DFT results

| Compound | Symmetry | Functional | Mean atomic volume [Å3/atom] | experimental value |
|---|---|---|---|---|
| Sc2TeS | P63/mmc | DFT-LDA | 20 | - |
| Cr3Si-type Nb3Rh | - | r2SCAN meta-GGA | 17 | volume 16.73 Å³/atom (diffraction) |
| LiSmS2 | R-3m | SevenNet-0 (machine-learned potential) | 22 | - |
| Ta5Ru | Cmmm, #65 | r2SCAN meta-GGA | 17 | - |
| LuZrCu2Ga2 | P-6m2, #187 | DFT (PBEsol) | 17 | - |
| La2Cr4Si3GeC2 | I4mm, #107 | MACE-MPA-0 (machine-learned potential) | 15 | - |
| Ga3Al2P4Sb | R3m, #160 | LC-ωPBE | 21 | - |
| Cu2InAlTe2Se2 | P1, #1 | HISS | 26 | - |